TaSb2 (C2/m); DFT-PBEsol (remark: without LO-TO splitting); highest Γ-point phonon frequency 230 cm^-1
RhAl3 (Pm-3m, cubic); PET-OMat-S (machine-learned potential) (remark: without LO-TO splitting); highest Γ-point phonon frequency 353 cm^-1
MgLi2O2 (P-3m1, trigonal); PBE+D4 (remark: without LO-TO splitting); highest Γ-point phonon frequency 609 cm^-1
ringwoodite (Mg2SiO4), -0.8% biaxial strain in the (001) plane; DFT-PBEsol (remark: without LO-TO splitting); highest Γ-point phonon frequency 820 cm^-1; vs expt.: unstrained Mg2SiO4 (Fd-3m): highest zone-centre phonon 834 cm⁻¹ (Raman)